Calculated properties

Task: estimate the GFN1-xTB (tight binding) result for bcc Nb.
Answer: shear modulus (Hill average) 35.87 GPa, Young's modulus (Hill average) 95.99 GPa, elastic constant C11 140.7 GPa, elastic constant C12 77.88 GPa, elastic constant C44 39.17 GPa and Poisson's ratio (Hill average) 0.338
In the lab, Nb (Im-3m) shows a shear modulus of 37.2 GPa (293 K), a Young's modulus of 104.9 GPa (bcc, polycrystal, 298 K), a C11 of 247 GPa (single crystal, 300 K), a C12 of 134.5 GPa (bcc, single crystal, 300 K), a C44 of 28.7 GPa (bcc, single crystal, adiabatic) and a Poisson's ratio of 0.397 (bcc, 298 K).

Q: What does EAM (force field) give for Fe4Ni (Fmmm)?
A: The shear modulus (Hill average) is 64.27 GPa, the Young's modulus (Hill average) is 169.9 GPa, the Poisson's ratio (Hill average) is 0.322, the longitudinal speed of sound in a polycrystal is 5.525 km/s, the transverse speed of sound in a polycrystal is 2.831 km/s and the elastic Debye temperature is 416.1 K.

Q: What does GFN1-xTB (tight binding) give for In$_7$P$_5$As$_2$ (Imm2) (ordering with Imm2 symmetry, 29% of pairs unlike)?
A: The shear modulus (Hill average) is 21.92 GPa and the Young's modulus (Hill average) is 58.93 GPa.

Q: What does AM05 give for HfO2 (P42/nmc)?
A: The shear modulus (Hill average) is 74.65 GPa, the Young's modulus (Hill average) is 200.3 GPa, the elastic constant C11 is 401.1 GPa, the elastic constant C12 is 241.7 GPa and the elastic constant C13 is 79.10 GPa.
Experimentally, HfO2 (P21/c) has a shear modulus of 109.2 GPa (powder, sonic resonance at room temperature). Experimentally, HfO2 (phase not stated) has a Young's modulus of 220 GPa.